Formula	Symmetry	Case	Theory	Remark	Result	experiment
AlAs	I$\bar{4}$m2	$\mathrm{P_{As}}$ defect, +1.5% biaxial strain in the (001) plane, 1/27 doping	HSE06+D3(BJ)	-	calculated widest band gap in the vicinity of the Fermi level 2.280 eV; calculated E$_{LUMO}$ − E$_{HOMO}$ 2.280 eV	undoped AlAs (zincblende, F-43m): band gap 2.15 eV (298 K)
rocksalt ScN	Fm$\bar{3}$m	$\mathrm{v_{N}}^{0}$ defect, 32-atom host supercell	DFT-PBEsol	-	mean radial displacement of the defect's first coordination shell (positive outward) 0.073 Å; maximum displacement of a host atom from its unrelaxed position 0.073 Å	-
ordered ZnTe$_{0.25}$Se$_{0.75}$	P$\bar{4}$3m	$\mathrm{S_{Te}}$ defect, substitution level 1/4	DFT-PBEsol	doubtful: it includes the strain energy of another functional's geometry	ΔE$_{sub}$ -0.93 eV	-
Y2Sc3N5	Immm	-	DFT-PBEsol	-	V/N 12.4 Å3/atom	-
cubic BaCl$_2$	Fm$\bar{3}$m	(111) facet, 17.1 Å slab	DFT-PBEsol	-	electron affinity (EA) 1.65 eV	-
2H-WTe$_2$	P6$_3$/mmc	ultrathin sheet, number of layers: 2	HSE06@PBE	-	calculated E$_{gap}$ 1.43 eV	WTe2 (6-layer polytype, Pmn21): band gap 0.03 eV (film, doped, 2 layers, 10 K, ARPES)
Y2Sc2In3N7	Imm2	-	PET-OMat-S (machine-learned potential)	-	V/N 13.1 Å3/atom	-
Ba$_2$OI$_2$	Ibam	-	mBJ	-	calculated widest band gap in the vicinity of the Fermi level 4.306 eV; calculated E$_{LUMO}$ − E$_{HOMO}$ 4.306 eV	-
Sn$_2$SiGeO$_8$	Immm	-	DFT (LDA)	-	E$_f$ -2.11 eV atom⁻¹	-
TlPbI3	Cmcm	-	DFT-PBEsol	-	effective mass of electrons 0.32 mₑ	-
NaSnSb	P63mc	neutral Cu interstitial, 24-atom cell	DFT-r2SCAN	-	maximum displacement of a host atom from its unrelaxed position 0.294 Å	-
Ta2Si3C5	I-4m2	N substituting for C (site 2 of 3), 10% N	DFT-PBEsol	-	near-Fermi-level density of states (DOS, window half-width ≈ 0.4 eV) 0.446 states/eV per atom	-
D019 Ti$_3$In	P6$_3$/mmc	-	DFT (LDA)	doubtful: the average over energy may be far from the value at the Fermi level itself, and can even change the other way	near-Fermi-level density of states (DOS, window half-width ≈ 0.4 eV) 1.212 states/eV per atom	-
AlIn$_5$P$_3$As$_3$	Cm	-	DFT-PBEsol	doubtful: the gap is so narrow that the bands may be inverted	hole conductivity effective mass (directional harmonic mean) 0.063 mₑ	-
InGaNSb	R3m	(11$\bar{2}$0) facet, 7.8 Å slab	DFT-PBE	doubtful: it includes the strain energy of another functional's geometry	surface formation energy 0.23 J m-2	-
AgCuS	Cmcm	(010) facet, 6.8 Å slab	DFT-PBE	-	calculated E$_{gap}$ 0.69 eV	bulk AgCuS (room-temperature orthorhombic (beta), Cmc21): band gap 0.9 eV (optical diffuse reflectance)
ordered GaSe$_{0.5}$S$_{0.5}$	-	$\mathrm{v_{S}}^{0}$ defect in a sheet, 32-atom host supercell	DFT-HSE06	-	calculated widest band gap in the vicinity of the Fermi level 1.615 eV; calculated E$_{LUMO}$ − E$_{HOMO}$ 1.615 eV	-
RbGeCl3	P21/m	(100) surface, 16.4 Å film	DFT-PBEsol	-	calculated E$_{gap}$ 3.66 eV	bulk RbGeCl3 (P21/m): optical gap 3.9 eV (powder, UV-visible absorption edge)
ZrTiSn$_3$Se$_{10}$	Cm	-	PBE+D3(BJ)	-	near-Fermi-level density of states (DOS, window half-width ≈ 0.4 eV) 0.288 states/eV per atom; E$_{mix}$ (ref. Zr$_2$Sn$_3$Se$_{10}$ and Ti$_2$Sn$_3$Se$_{10}$, both C2/m) 1.954 meV/atom	-
AuGaSTe	R3m	(11$\bar{2}$0) facet, 4.3 Å slab	CHGNet 0.3.0 (machine-learned potential)	-	surface formation energy -0.04 J m-2	-
PbSb$_2$Te$_4$	R$\bar{3}$m	ultrathin sheet, 1-layer slab	DFT (LDA)	-	calculated E$_{gap}$ 0.76 eV	-
Ag3Cu3Sn2	Pmm2	-	MACE-MPA-0 (machine-learned potential)	-	E$_f$ 0.06 eV atom⁻¹	-
Sr2HfSnO6	I4/m	-	revPBE	-	calculated E$_{gap}$ 4.25 eV	-
W$_3$Si$_2$Ge$_4$	Fmm2	-	DFT-r2SCAN	-	near-Fermi-level density of states (DOS, window half-width ≈ 0.4 eV) 0.185 states/eV per atom	-
In2SbBi	P4mm	neutral Bi-on-In antisite, 32-atom cell, from the pure elements	PET-MAD-S 1.6 (machine-learned potential)	doubtful: it includes the strain energy of another functional's geometry	defect formation enthalpy ΔH$_f$ 0.47 eV	-
ordered NiGe$_{0.5}$Si$_{0.5}$	P2$_1$/m	(010) facet, 3.4 Å slab	DFT-PBE	-	mean NN distance 2.248 Å; film thickness (nucleus to nucleus) 2.938 Å; smallest interatomic separation 2.212 Å	-
hcp Zr	-	(0001) facet, 12.8 Å slab	optB88-vdW	doubtful: it includes the strain energy of another functional's geometry	surface formation energy 1.83 J m-2	Zr (α (hcp), P63/mmc): mean surface energy 1.9 J/m²
ordered In$_{0.5}$Ga$_{0.5}$Se	P3m1	ultrathin sheet, number of layers: 4	PBE+D3(BJ)	doubtful	ionization potential (IP) 5.59 eV	-
ThAg$_2$	P6/mmm	-	r²SCAN+D3(BJ)	doubtful	near-Fermi-level density of states (DOS, window half-width ≈ 0.2 eV) 0.476 states/eV per atom	-
GaAl4As5	Imm2	-	HSE06@PBE	-	calculated E$_{gap}$ 2.07 eV	-
ZrSeTe	P3m1	-	r²SCAN+rVV10	-	near-Fermi-level density of states (DOS, window half-width ≈ 0.2 eV) 0.094 states/eV per atom	-
Fe$_3$Co	Cmmm	(010) facet, 5.9 Å slab	EAM (force field)	-	surface formation energy 1.61 J m-2	-